DFT results

tetragonal Rb3KSe2 [P-4m2]
functional: DFT-HSE06
calculated min. direct gap: 2.743 eV
hole effective mass mh* harmonically averaged over directions: 2.540 m0

m-ZrO2
functional: LDA (VWN)
calculated min. direct gap: 3.584 eV
measured: smallest direct gap = 5.3 eV (monoclinic, electron energy loss spectroscopy)

triclinic SeS [P1], -1.5% (010) biaxial strain
functional: HSEsol
calculated min. direct gap: 2.901 eV

tetragonal GeSi3 [P-4m2], +1.5% (001) biaxial strain, out-of-plane dimension fixed
functional: sX-LDA
calculated min. direct gap: 0.802 eV

rhombohedral Pb3Sn2S2Se3 [R3m]
functional: DFT (LDA)
remark: doubtful: the k-points may have missed a band edge, or a crossing of bands
calculated min. direct gap: 0.351 eV

orthorhombic K2NaLiZn2S4 [C222]
functional: DFT-HSE06
calculated min. direct gap: 3.292 eV

rhombohedral Ga3B4As7 [R3m]
functional: DSH
calculated min. direct gap: 1.026 eV

delafossite ScCuO2 [R-3m]
functional: DFT-HSE06
calculated min. direct gap: 3.652 eV
measured: optical gap = 3.88 eV (3-layer polytype, powder, UV-vis absorption spectra)

AgYS2 [I41/amd]
functional: DFT-r2SCAN
calculated min. direct gap: 2.837 eV

rhombohedral CaBi2S4 [R-3m]
functional: HSE06+D3(BJ)
calculated min. direct gap: 1.742 eV
hole effective mass mh* harmonically averaged over directions: 0.492 m0

trigonal NaLiCdO2 [P3m1], +3% (11-20) biaxial strain
functional: DFT-r2SCAN
calculated min. direct gap: 1.319 eV

trigonal Sr3As2 [P-3m1], in the unit cell of Ca3As2
functional: PBEsol+D3
calculated min. direct gap: 1.403 eV